Simulation summary

Within CHGNet 0.3.0 (machine-learned potential), ordered Hf0.5Ti0.5Si [No. 11] is found to have a volume of 16 Å³ per atom.

CuIn2Sn2 [No. 139] was studied in rSCAN, where its density of states within about 0.2 eV of the Fermi level equals 0.406 states/eV per atom.

Within DFT-PBE, C2InY6Zn [No. 123] is found to have a density of states within about 0.2 eV of the Fermi level of 0.833 states/eV per atom.

Within DFT (r2SCAN), CsGa7 [No. 166] (-1% uniaxial strain along [0001]) is found to have a lattice constant a of 6.644 Å, a lattice constant c of 28.66 Å, a density of 5.646 g/cm³, a mean distance to the nearest neighbour of 2.713 Å, a shortest distance from Cs to its first shell of neighbours of 3.741 Å and a longest distance from Cs to its first shell of neighbours of 4.354 Å. Measurements on unstrained CsGa7 (R-3m) find a = 6.62, c = 29.045 Å (diffraction).

Within SevenNet-0 (machine-learned potential), Y2TaNbO8 [P2] (+3% uniaxial strain along [010], other dimensions held) is found to have an energy relative to the unstrained cell of 4.099 meV/atom and a uniaxial stress, positive in tension of 3.093 GPa.

Within SevenNet-0 (machine-learned potential), L10 FePt [P4/mmm] (+0.8% biaxial strain in the (001) plane) is found to have a volume of 14 Å³ per atom. In experiments on unstrained FePt (P4/mmm), the volume is 13.70 Å³/atom (diffraction).

Within DFT-PBEsol, I2K2Na2O [No. 139] is found to have a formation energy of -1.3 eV per atom.

A 2D sheet of cadmium(II) iodide (+3% biaxial strain in its plane) was studied in DFT (LDA), where its electron effective mass equals 0.44 electron masses.

Within MACE-MPA-0+D3(BJ) (machine-learned potential), AlNO4 [No. 152] is found to have a lowest optical phonon at the zone centre (negative if imaginary) of 84.13 cm⁻¹.

Co2Fe3Mn [No. 123] (-3% biaxial strain in the (001) plane) was studied in DFT-PBE, where its lattice constant a equals 2.746 Å, its lattice constant c equals 8.871 Å, its density equals 8.449 g/cm³, its mean distance to the nearest neighbour equals 2.437 Å, its shortest distance from Mn to its first shell of neighbours equals 2.435 Å and its longest distance from Mn to its first shell of neighbours equals 2.435 Å.

L12 FeNi3 [No. 221] was studied in DFT-PBE, where its magnetic moment equals 1.2 μB per atom. Experimentally, it has a saturation moment per atom of 1.2 μB (Cu3Au type, ordered, approximate).

KSn2BiF2 [P-6m2] (at 2 GPa) was studied in DFT (LDA), where its computed band gap equals 0.0 eV.

BrI2Na3 [No. 164] (+1% biaxial strain in the (0001) plane) was studied in GW (G0W0@PBE), where its computed smallest direct gap equals 5.329 eV.

Within DFT-PBEsol, LaYAl2O6 [P-3m1] is found to have a volume of 12 Å³ per atom.

Within DFT-PBE, beta-AlNi (+4.5% biaxial strain in the (111) plane, other dimensions held) is found to have a density of states within about 0.2 eV of the Fermi level of 0.459 states/eV per atom, a mean Fermi velocity of 6.896 10⁵ m/s, an energy relative to the unstrained cell of 52.75 meV/atom and a mean in-plane stress, positive in tension of 14.05 GPa.

Within DFT (r2SCAN), ZrTa4C5 [R-3m] (+0.8% uniaxial strain along [0001]) is found to have a density of states within about 0.2 eV of the Fermi level of 0.273 states/eV per atom, an energy relative to the unstrained cell of 1.097 meV/atom and a uniaxial stress, positive in tension of 3.682 GPa.

A 2D sheet of chromium sulfur bromide was studied in DFT (LDA), where its electron affinity equals 5.3 eV.

Within DFT (LDA), Zr2TiSnTe8 [P2/m] (+2% uniaxial strain along [100]) is found to have a volume of 29 Å³ per atom.

Within DFT (LDA), KMgSb [No. 129] (-4.5% biaxial strain in the (110) plane, other dimensions held) is found to have a mean distance to the nearest neighbour of 2.998 Å, a shortest distance from Mg to its first shell of neighbours of 2.828 Å and a longest distance from Mg to its first shell of neighbours of 2.828 Å.

CoSn3 [No. 136] was studied in DFT-PBE, where its computed band gap equals 0.0 eV. When CoSn3 (phase not stated) is measured, the band gap is 0 eV (metallic, no gap).

alpha-gallia [No. 167] (+1.6% biaxial strain in the (0001) plane) was studied in r²SCAN+D3(BJ), where its electron effective mass equals 0.24 electron masses. In experiments on Ga2O3 (alpha (corundum, rhombohedral), R-3c), the electron mass is 0.297 m_e (film, in the basal plane, infrared ellipsometry).

InScMn2O6 [P-3m1] (no spin) was studied in DFT-PBE (remark: doubtful: it includes the strain energy of another functional's geometry), where its energy relative to the ferromagnetic start equals 1523 meV per Mn atom.

CsCl-type nickel beryllide was studied in DFT-PBE, where its bulk modulus equals 182 GPa.

Within DFT-PBE, Ag2Cu3NiSn2 [No. 6] is found to have a density of states within about 0.2 eV of the Fermi level of 0.342 states/eV per atom.